First-principles data

Pb4SnSe5 in I4/mmm, +3% biaxial strain in the (001) plane, other dimensions held by GFN1-xTB (tight binding) → ΔE vs. the undeformed cell 38.35 meV/atom, average of the two in-plane principal stresses (tension taken as positive) 7.537 GPa
PbZnS$_{2}$ in P3m1, No. 156 by DFT (PBEsol) → cell volume per atom 25.4 Å3/atom
ordered Hf$_{0.75}$Ti$_{0.25}$N in Cmmm, No. 65, biaxial ε$_{∥}$ = +1%, (100) plane by MACE-MPA-0 (machine-learned potential) → ΔE vs. the undeformed cell 3.279 meV/atom, average of the two in-plane principal stresses (tension taken as positive) 4.616 GPa
Ba$_{2}$TiSnO$_{6}$ in Pmm2, No. 25 by DFT (PBE) → cell volume per atom 13.9 Å3/atom
TiWS3Se in P3m1 by SevenNet-0 (machine-learned potential) (remark: doubtful: it includes the strain energy of another functional's geometry) → ΔE$_{f}$ -0.96 eV atom⁻¹
Li$_{3}$AlAs$_{2}$Mo$_{2}$O$_{14}$ in P-1, No. 2, -2.4% [001] uniaxial strain by DFT (PBE) → length of lattice vector a 5.266 Å, lattice parameter b 5.517 Å, unit-cell parameter c 9.359 Å, theoretical density 4.048 g cm⁻³, average nearest-neighbor distance 1.800 Å, smallest first-neighbour distance of lithium 2.055 Å [lab value: Li3AlAs2Mo2O14 (P-1): a = 5.213, b = 5.426, c = 9.474 Å (single crystal, 298 K, single-crystal X-ray diffraction, on the paper's own axes)]
ordered Sn$_{1.5}$Ge$_{0.5}$SiN$_{4}$ in Pm, No. 6, +1.5% biaxial (010) strain at constant perpendicular cell length by DFT (PBEsol) → ΔE vs. the undeformed cell 6.255 meV/atom, average of the two in-plane principal stresses (tension taken as positive) 5.085 GPa
GeSb$_{2}$Se$_{4}$ in R-3m, No. 166 by PET-OMAD-S (machine-learned potential) (remark: doubtful: it includes the strain energy of another functional's geometry) → relative energy vs. the I-4m2 polymorph 91.22 meV/atom
Cu$_{2}$TlTe$_{2}$ in I4/mmm, No. 139, constrained to the Cu$_{2}$TlSe$_{2}$ lattice by DFT (PBEsol) → near-Fermi-level density of states (DOS, window half-width ≈ 0.2 eV) 0.318 states/eV per atom, direction-averaged ω$_{p}$ 4.258 eV, Drude ħω_p (ab-plane component) 4.692 eV, ħω_p,c 3.216 eV, ρ × λ (directional average) 19.34 10⁻¹⁶ Ω m², ρ$_{0λ}$ within the basal plane 15.86 10⁻¹⁶ Ω m²
CrN in I4/mmm, No. 139, +2% [001] uniaxial strain by r2SCAN+rVV10 → calculated band gap 0.00 eV
BeZnSeTe in P3m1, -1.5% biaxial strain in the (0001) plane by DFT (PBE) → lowest zone-centre optic mode frequency (negative when imaginary) 61.69 cm⁻¹, average electronic part of the relative permittivity 7.270
Pt by DFT (PBE) → K$_{0}$ 250 GPa [lab value: bulk modulus 274.1 GPa (single crystal, 300 K, inelastic X-ray scattering)]
IrMoO$_{5}$ in Amm2, No. 38 by DFT (PBEsol) → cell volume per atom 12.9 Å3/atom
ZnSnBr$_{6}$, two-dimensional crystal, biaxial strain ε$_{∥}$ = +4% by RPBE+D3 (remark: doubtful: the differences between the cells may be largely numerical noise or rounding) → harmonic mean of the directional hole effective masses 3.394 m_0
Li$_{2}$La$_{2}$PbSi$_{2}$ in Cmc2$_{1}$, No. 36, constrained to the Li$_{2}$La$_{2}$Si$_{2}$Ge lattice by DFT (PBEsol) → near-Fermi-level density of states (DOS, window half-width ≈ 0.4 eV) 0.242 states/eV per atom
ZrTaN$_{2}$ in P-6m2, No. 187, constrained to the ZrMoN$_{2}$ lattice by revPBE → calculated band gap 0.00 eV